With DFT (r2SCAN), we obtain for PbZr2O6 (P21/c, no. 14) a volumetric mass density of 7.08 g/cm³ and a cohesive energy per atom of 6.24 eV per atom.

Calculations on Li2FePdO4 (P-1, no. 2) with DFT (r2SCAN) yield a volumetric mass density of 5.24 g/cm³, an energy above the lowest-energy combination of other phases of 110 meV/atom and a cohesive energy per atom of 4.38 eV per atom.

With a test of r2SCAN+U+rVV10's magnetic order (no splitting calculated), we obtain for CsMnBr3 (P63/mmc, no. 194) an average altermagnetic spin splitting (HSE06) of 0.000 eV.

Measurements on KN3 (I4/mcm) find a formation enthalpy of -0.33 kcal/mol. With r2SCAN+rVV10, we obtain for KN3 (R-3m, no. 166) a formation energy of -0.20 eV per atom.

Calculations on BiN (P4/nmm) with r2SCAN+D4 yield a volumetric mass density of 9.43 g/cm³ and a density of states at the Fermi level of 0.096 per eV per atom.

With DFT (r2SCAN), we obtain for scheelite-type NaReO4 an optical dielectric constant calculated with r2SCAN of 2.78.

Experimentally, La2CoMnO6 (P21/c) has a saturation moment per atom of 0.568 μB (powder, 5 K, vibrating-sample magnetometry at 5 T). With DFT (r2SCAN), we obtain for La2CoMnO6 (P21/m, no. 11) a site magnetic moment (max.) of 2.99 μ_B, a magnetisation μ_0M of 0.50 T and an absolute spin polarisation at the Fermi level of 73 %.

With hybrid DFT (HSE06), we obtain for BeP2O6 (P43212) a calculated band gap E_g of 8.03 eV.

Calculations on SrBe2(PO4)2 (P-3, no. 147) (gap: HSE06) with the Bethe-Salpeter equation (on r2SCAN's bands, from HSE06's gap) yield a first bright exciton energy (based on the HSE06 gap) of 6.90 eV.

Measurements on Ca3AlSb3 (Pnma) find a band gap of 0.65 eV. Calculations on Ca3AlSb3 (Pnma, no. 62) with hybrid DFT (HSE06) yield a calculated E_g^dir of 0.77 eV.

Calculations on Ni3Mn4F14 (C2/m) with r2SCAN+U yield a V/N of 12.0 Å^3/atom.

Calculations on GdMg8Rh (P4/m, no. 83) with DFT (r2SCAN) yield a net magnetic moment μ of 0.84 μB per atom.

Calculations on AgVO3 (I-4, no. 82) with DFT-PBE yield a net magnetic moment μ of 0.00 μB per atom.

Calculations on KBa4Sb3O (I4/mcm) with r2SCAN+rVV10 yield a volumetric mass density of 4.98 g/cm³, an energy above the lowest-energy combination of other phases of -49 meV/atom and a cohesive energy per atom of 3.92 eV per atom.

Calculations on BaMg2Rh4Ge2 (P4/mmm, no. 123) with DFT (r2SCAN) yield a calculated band gap E_g of 0.00 eV.

Calculations on CaNi(OH)6 (R3, no. 146) with r2SCAN+rVV10 yield a net magnetic moment μ of 0.00 μB per atom.

With DFT (r2SCAN), we obtain for WRe2B (Pnma) a volumetric mass density of 18.63 g/cm³, a cohesive energy per atom of 7.55 eV per atom and a density of states at the Fermi level of 0.46 per eV per atom.

Calculations on Y2IrHg (Fm-3m, no. 225) with DFT-PBE yield a formation energy of -0.62 eV per atom.

Calculations on ScBeGe (I41md, no. 109) (compare: elements) with DFT-PBEsol yield a PBEsol band gap of 0.00 eV.

With DFT-PBE, we obtain for Sr2SeI2 (P-3m1) a formation energy of -1.85 eV per atom.

Calculations on PbAu2O4 (I41/a, no. 88) with DFT (r2SCAN) yield a V/N of 14.3 Å^3/atom.

With DFT (r2SCAN), we obtain for VMnH4 (P4/mmm, no. 123) a volumetric mass density of 4.52 g/cm³, an energy above the lowest-energy combination of other phases of -7 meV/atom, a cohesive energy per atom of 3.04 eV per atom and a density of states at the Fermi level of 0.19 per eV per atom.

With DFT-PBE, we obtain for YSnSe2Cl (Pnma, no. 62) (NSP calculation) a formation energy of -1.42 eV per atom.

Calculations on LiCu5Si2 (P4/mmm, no. 123) (compare: mixture) with BEEF-vdW yield a BEEF-vdW formation energy of -0.095 eV per atom, a standard deviation σ_BEEF of the formation energy E_f of 0.077 eV per atom, an ensemble spread of the energy of decomposition into competing phases of 28 meV/atom and a fraction of ensemble samples in which its formation from the competing phases is energetically favourable of 13 %.